First-principles data

At the GGA-PBEsol level, LiAgSe in P63/mmc shows a theoretical band-gap energy of 0.00 eV.
At the HSE level, BaGaH5 in F-43m shows a theoretical band-gap energy of 3.61 eV.
At the GGA-PBEsol level, Sr2YBiO6 in C2/m shows a theoretical band-gap energy of 2.08 eV.
In the lab, unstrained Mg3N2 (Ia-3) shows a band gap of 2.8 eV. According to revPBE0, Mg3N2 in P63/mmc (+3% biaxial (0001) strain at constant perpendicular cell length) has a theoretical band-gap energy of 2.94 eV.
According to DSH, MgZn2S3 in Cmc21 has a theoretical band-gap energy of 4.58 eV.
At the HSE level, Pd5Zn in C2/m shows a theoretical band-gap energy of 0.00 eV.
At the DD-r2SCANH level, Rb3Br2Cl in Cmcm shows a theoretical band-gap energy of 7.67 eV.
According to HISS+SOC, BaB2SnO6 in R-3 (-1.5% biaxial strain in the (0001) plane, other dimensions held) has a theoretical band-gap energy of 6.98 eV.